How well do first-principles methods describe C17H20N2O (P1)?

### Volume
| source | value | notes |
|---|---|---|
| r²SCAN+rVV10 | 8.59 Å³/atom | calculated |
| experiment | 9.03 Å³/atom | 123 K, diffraction |